Calculated properties

Calculations on Ba2OTe (P4/nmm, no. 129) with HSE06 yield a calculated bandgap energy of 2.6 eV. In experiments on it, the optical gap is 3.0 eV (approximate value).

Calculations on Pb2Y2O7 (Fd-3m, no. 227) with r2SCAN yield a calculated bandgap energy of 1.5 eV.

With r2SCAN, we obtain for HfW3N4 (Pm-3m, no. 221) a calculated bandgap energy of 0.0 eV.

With r²SCAN0, we obtain for CaAl4O7 (C2/c) a calculated bandgap energy of 7.0 eV.

With HSE06, we obtain for BaMnTe2 (Pnma) a calculated bandgap energy of 2.2 eV.

Calculations on BeZnSi2As4 (I-4, no. 82) with G0W0 with spin-orbit coupling yield a calculated bandgap energy of 1.9 eV.

With DD-RSH-CAM with spin-orbit coupling, we obtain for SrGeTeO6 (P312, no. 149) a calculated bandgap energy of 7.2 eV.

Calculations on As2TeS2 (R-3m, no. 166) with HSE06 with spin-orbit coupling yield a calculated bandgap energy of 0.9 eV.

Calculations on ZrSnO4 (Cmmm, no. 65) with r2SCAN yield a calculated bandgap energy of 2.8 eV.

Calculations on Zn2TeS (Cm) with HSE06 yield a calculated bandgap energy of 2.2 eV. In the lab, ZnS0.5Te0.5 (alloy) shows a band gap of 2.36 eV.

Calculations on B1 magnesium selenide with r²SCAN+rVV10 yield a calculated bandgap energy of 2.5 eV. Experiment gives MgSe (zinc blende, F-43m) a band gap of 4.05 eV (300 K).

With HSE06, we obtain for Zn5In2S8 (I-4m2, no. 119) a calculated bandgap energy of 2.6 eV. Measurements on Zn5In2S8 (P3m1) find a band gap of 2.88 eV (powder, diffuse reflectance).

With HSE06, we obtain for PbY2Te4 (Pnma, no. 62) a calculated bandgap energy of 1.9 eV.

With HSE06, we obtain for MgSb2Se4 (R-3m, no. 166) a calculated bandgap energy of 0.8 eV.

With DD-r²SCANH with spin-orbit coupling, we obtain for K2CuP (Cmcm) a calculated bandgap energy of 2.3 eV.

With G0W0 with spin-orbit coupling, we obtain for Mg3Hg2Se5 (I-4m2, no. 119) a calculated bandgap energy of 1.6 eV.

Calculations on Na2CaBi2Nb4O15 (Cmc21) with r2SCAN yield a calculated bandgap energy of 2.9 eV.

Calculations on Ba2ZnSi2O7 (C2/c, no. 15) with HSE06 yield a calculated bandgap energy of 5.9 eV.

Calculations on Ca2Al2Se5 (P-3m1) with HSE06 yield a calculated bandgap energy of 1.7 eV.

With HSE06, we obtain for calcium zirconium borate (R-3, no. 148) a calculated bandgap energy of 6.3 eV.

Calculations on LiPt3Be2 (P4/mmm, no. 123) with r2SCAN yield a calculated bandgap energy of 0.0 eV.

Calculations on half-Heusler LuNiSb (F-43m) with HSE06 yield a calculated bandgap energy of 0.3 eV.

Calculations on CaZnF4 (I4_1/a, no. 88) with HSE06 yield a calculated bandgap energy of 7.8 eV.

With HSE06+D3, we obtain for K2Sb4S7 (C2/c, no. 15) a calculated bandgap energy of 1.9 eV.